Simulation summary

According to PBE+D3(BJ), ZrPtS4 (P2/m) (-4.5% uniaxial strain along [010]) has a distance from Pt to its farthest first-shell neighbor of 2.446 Å and an average transverse strain of 1.361 %.
At the DFT-PBE level, PtVCSn (P3m1) (under 12 GPa pressure) shows a cell volume per atom of 15.7 Å³ per atom.
According to DFT-PBEsol, ZrMn6Sn6 (P6/mmm) has a unit-cell edge length a of 5.321 Å, a c-axis length of 8.826 Å, a density of 8.693 g/cm³ and a ⟨d_NN⟩ of 2.702 Å. Experimentally, ZrMn6Sn6 (P6/mmm) has a = 5.462, c = 8.992 Å (300 K, neutron powder diffraction).
At the PBE+D3(BJ) level, W2S3Te (Imm2) (+0.8% biaxial strain in the (010) plane) shows a distance from S to its farthest first-shell neighbor of 2.431 Å and an ε_zz (z normal to the (010) plane) of -0.295 %.
At the DFT-PBE level, GaAlNAs (P-6m2) (remark: doubtful) shows a mean density of states in a window of roughly ±0.2 eV centred on E_F of 0.143 states/eV per atom.
At the DFT-PBE level, tetragonal germanium(IV) oxide (under 5 GPa pressure) (remark: without LO-TO splitting) shows an ω_max(Γ) of 816 cm^-1. As measured, GeO2 (rutile-type, P42/mnm) at ambient pressure has a highest zone-centre phonon of 873 cm⁻¹ (300 K, micro-Raman spectroscopy).
According to MACE-MPA-0 (machine-learned potential), LaLu2ScO6 (P3m1) has a lowest zone-centre optic mode frequency (negative when imaginary) of 59.41 cm^-1.
According to DFT-PBE, 14H-carborundum (P3m1) has an enthalpy of formation of -0.27 eV per atom. Experimentally, SiC (F-43m) has a formation enthalpy of -73.1 kJ/mol (give or take 0.033, at 298 K).
According to DFT-HSE06, cubic perovskite CsCaBr3 (Pm-3m) (at 3 GPa) has a calculated E_g^dir of 6.042 eV.
At the DFT (LDA) level, RhIrAl2 (P4/mmm) shows a cell volume per atom of 13.0 Å³ per atom.
At the DFT (LDA) level, galena (lead monosulfide) (Fm-3m) shows a B_0 of 66 GPa. In experiments on it, the bulk modulus is 52.8 GPa.
According to PET-OMat-S (machine-learned potential), indium monophosphide ((001) biaxial strain, ε = +1%) has an energy difference ΔE with respect to the unstrained lattice of 1.289 meV/atom and a mean in-plane normal stress in the tension-positive convention of 0.791 GPa.
At the SevenNet-0 (machine-learned potential) level, PbGe3SSe3 (R3m) (remark: doubtful: it relaxed to a cell whose proportions differ from the given one's by over 8%) shows a lowest zone-centre optic mode frequency (negative when imaginary) of 15.66 cm^-1.
At the LAK level, LaTaN2F2 (Cmc21) shows a calculated E_g^dir of 3.208 eV.
According to rev-vdW-DF2, Ru3Cu2NiAl6 (Cmmm) (under uniaxial strain of -1.2% in the [010] direction) has a mean density of states in a window of roughly ±0.4 eV centred on E_F of 0.296 states/eV per atom.
At the PBEsol+D3 level, Al2CS (P3m1) (remark: without LO-TO splitting) shows an ω_max(Γ) of 736 cm^-1.